We ran PBE on the (100) face of TiRuO₄ in P4̄2₁m (9.3 Å slab) and found that its WF is 6.34 eV. When a nanosheet of vanadium disulfide in P3̄m1 (4L) is calculated with PBE+D3(BJ), the WF is 5.52 eV. When C (graphene, P63/mmc) is measured, the work function is 4.5 eV (monolayer, UPS). When a sheet of graphite (C) in P63/mmc (2 layers) is calculated with LAK (remark: doubtful), the WF is 4.27 eV. We ran PBE on the (001) face of NbPS in Immm (18.0 Å slab) and found that its WF is 5.13 eV. We ran r2SCAN on the (101̄1) face of RhCo in R3̄m (6.7 Å slab) (remark: doubtful) and found that its WF is 4.70 eV. When the (100) face of tungsten digermanide in I4/mmm (5.0 Å slab) is calculated with optB86b-vdW, the WF is 4.85 eV. Measurements on Sc (P63/mmc) find a work function of 3.5 eV. When the (0001) face of hcp scandium in P6₃/mmc (20.3 Å slab) is calculated with rSCAN, the WF is 3.80 eV. When the (100) surface of PtPdGeSi in Pmn21 (5.3 Å film) is calculated with PBEsol, the WF is 4.70 eV. When the (11-20) surface of NiFe in P-6m2 (3.7 Å film) is calculated with PBEsol, the WF is 4.40 eV. When the (100) face of Ti₂GaSeS₂ in C2 (7.1 Å slab) is calculated with PBEsol, the WF is 3.85 eV. We ran PBE on a nanosheet of GeSb₂Se₂Te₂ in Cm (2L) (remark: doubtful) and found that its WF is 5.55 eV. We ran PBEsol on a nanosheet of HfTiS₂Se₂ in Pm (2L) and found that its WF is 5.43 eV. We ran PBE on the (110) face of rock-salt indium nitride (11.5 Å slab) and found that its WF is 4.50 eV. We ran PBE on the (101̄0) face of In₂BiTe₃ in P3̄m1 (3.8 Å slab) and found that its WF is 4.30 eV. We ran PBE on the (0001) face of Cu₃Sn in P6₃/mmc (8.6 Å slab) and found that its WF is 4.41 eV. We ran PBEsol on the (112̄0) face of Pb₂CGe in R3m (8.2 Å slab) and found that its WF is 3.86 eV.